Calculated properties

Crystal; Space group; System; Theory; Result; measured
NpOF2; P6_3/mmc, #194; -; r²SCAN+rVV10; calculated band gap 1.0 eV; -
BiNiReO6; P2_1, #4; -; r2SCAN; "largest atomic moment 1.61 μB; magnetisation 0.00 T; lead of parallel spins over the best other order -14 meV per magnetic atom"; -
Fe7Co4Si5; P-43m; -; r2SCAN; "density 7.49 g/cm³; energy above competing phases 31 meV/atom; cohesive energy 4.99 eV/atom; states at Fermi level 0.31 per eV per atom"; -
Na2LiNi3O6; P-1; -; r²SCAN+U; "density 4.78 g/cm³; energy above competing phases 19 meV/atom"; -
CeGd2NpO6; Pm, #6; -; r2SCAN; net moment 0.9 μB/atom; -
TbAsO4; I41/a; -; PBE; energy of formation -2.3 eV/atom; -
BaHgSe2; Pmc21; -; PBE; net moment 0.0 μB/atom; -
α-BaAl2Ge2; -; -; r2SCAN; "density 4.64 g/cm³; energy above competing phases -116 meV/atom; cohesive energy 3.89 eV/atom; states at Fermi level 0.051 per eV per atom"; -
CaLu2HfO6; R3, #146; -; HSE06; calculated band gap 6.3 eV; -
Li2CrN2; P2_1/c, #14; -; r2SCAN; calculated least direct gap 0.40 eV; -
huntite-type YGa3(BO3)4; R32, #155; -; r2SCAN; "density 4.62 g/cm³; energy above competing phases 5 meV/atom; cohesive energy 6.17 eV/atom"; -
GdCdAl3; I4mm; -; r2SCAN; "largest atomic moment 7.19 μB; magnetisation 0.00 T; size of the spin polarisation at Fermi level 0.0 %; lead of parallel spins over the best other order -21 meV per magnetic atom"; -
ZnAl2S4; P3m1, #156; -; r2SCAN; net moment 0.0 μB/atom; -
MgVO3; P-1; no spin; PBE; "density 4.03 g/cm³; cohesive energy 5.74 eV/atom"; -
LiBeSb; P6_3mc, #186; -; diffusion Monte Carlo on cohesion (with LDA's fixed nodes); cohesive energy by diffusion Monte Carlo 2.84 eV per atom; -
Ba2LuWO6; R-3m, #166; -; r²SCAN+U; energy of formation -3.2 eV/atom; -
Sc4ZnGa; P-6m2, #187; no spin; r2SCAN; energy of formation -0.4 eV/atom; -
K2Mn5S6; F222; -; r2SCAN; "density 2.82 g/cm³; energy above competing phases 37 meV/atom; cohesive energy 3.94 eV/atom"; -
Ta3ReB4; Immm; -; PBE; calculated band gap 0.0 eV; -
BiFeO3; Pna2_1, #33; -; r2SCAN; energy of formation -1.5 eV/atom; -
CuHg2Br5; Cm, #8; -; r²SCAN+rVV10; volume 29 Å³/atom; -
MnO2; Pbcn, #60; -; r2SCAN; "largest atomic moment 2.40 μB; magnetisation 0.00 T; lead of parallel spins over the best other order -46.3 meV per magnetic atom"; MnO2 (rutile, P42/mnm): ordered moment = 2.34 μB (for Mn, neutron scattering)
MgCr2O4; Fd-3m, #227; -; r²SCAN+U; "density 4.39 g/cm³; energy above competing phases -54 meV/atom"; density = 4.39 g/cm³ (293 K)
cubic perovskite SrTcO3; -; -; r2SCAN; "density 6.24 g/cm³; energy above competing phases 10 meV/atom; cohesive energy 5.73 eV/atom"; -